Calculated properties

When Bi (R-3m) is measured, the volume is 35.38 Å³/atom (diffraction). With LDA, we obtain for simple cubic Bi [Pm-3m] a V/N of 33.1 Å^3/atom. Calculations on K2SnAs2 [Ibam] with PET-MAD-S 1.6 (machine-learned potential) yield a V/N of 34.1 Å^3/atom. Calculations on Pd5AuIn3 [P6_3/mcm] (at a pressure of 2.5 GPa) with PBEsol yield a V/N of 16.4 Å^3/atom. With r2SCAN, we obtain for Ba2ScAuS6 [Fm-3m] a V/N of 24.0 Å^3/atom. Calculations on TaNbTe4 [R3m] with r2SCAN+D3(BJ) yield a V/N of 26.8 Å^3/atom. When C10H6S2 (P-1) is measured, the volume is 11.80 Å³/atom (298 K, diffraction). With rVV10, we obtain for C10H6S2 [P-1] a V/N of 11.1 Å^3/atom. With PBEsol, we obtain for Cu2CoSn [R3m] (at a pressure of 2.5 GPa) a V/N of 13.1 Å^3/atom. Calculations on RhCoNi2Pt2 [Cm] with r2SCAN yield a V/N of 13.0 Å^3/atom.